According to PBEsol, ZnMn2S3 (Immm) (remark: not the ground state) has a longitudinal speed of sound in a polycrystal of 5.061 km/s, a transverse speed of sound in a polycrystal of 2.965 km/s and an elastic Debye temperature of 392.6 K.
At the PBEsol level, Y2CaTe3Se (Pm) shows a longitudinal speed of sound in a polycrystal of 3.694 km/s, a transverse speed of sound in a polycrystal of 2.170 km/s and an elastic Debye temperature of 227.1 K.
According to PBEsol, Cs2TeBr3Cl3 (Fmm2) has a longitudinal speed of sound in a polycrystal of 2.188 km/s, a transverse speed of sound in a polycrystal of 1.243 km/s and an elastic Debye temperature of 127.3 K.
According to optB88-vdW, zinc-blende AlN has a longitudinal speed of sound in a polycrystal of 10.59 km/s, a transverse speed of sound in a polycrystal of 6.221 km/s and an elastic Debye temperature of 930.0 K. As measured, AlN (P63mc) has a longitudinal speed of sound of 10.73 km/s (ceramic, sample density 3.254 g/cm3) and a Debye temperature of 1150 K (298 K). As measured, AlN (wurtzite, P63mc) has a transverse speed of sound of 6333 m/s.
At the WC level, cubic antiperovskite PbSr3O (remark: doubtful) shows a longitudinal speed of sound in a polycrystal of 4.019 km/s, a transverse speed of sound in a polycrystal of 2.479 km/s and an elastic Debye temperature of 271.8 K.
At the SevenNet-l3i5 (machine-learned potential) level, zinc-blende CdSe (F-43m) shows a longitudinal speed of sound in a polycrystal of 3.443 km/s, a transverse speed of sound in a polycrystal of 1.609 km/s and an elastic Debye temperature of 173.7 K. When CdSe (P63mc) is measured, the longitudinal speed of sound is 3.68 km/s (polycrystal, 295 K, ultrasonic pulse-echo), the transverse speed of sound is 1.54 km/s (300 K) and the Debye temperature is 180 K.
According to PBEsol, Cd2HgZnS4 (Amm2) has a longitudinal speed of sound in a polycrystal of 4.066 km/s, a transverse speed of sound in a polycrystal of 1.895 km/s and an elastic Debye temperature of 221.8 K.
According to r2SCAN, clausthalite (PbSe) has a longitudinal speed of sound in a polycrystal of 3.339 km/s, a transverse speed of sound in a polycrystal of 1.894 km/s and an elastic Debye temperature of 202.9 K. Experiment gives PbSe (Fm-3m) a longitudinal speed of sound of 3200 m/s, or 3.2 km/s (300 K, ultrasonic pulse-echo), a transverse speed of sound of 1750 m/s (300 K, ultrasonic pulse-echo) and a Debye temperature of 138 K (200 K, calorimetric).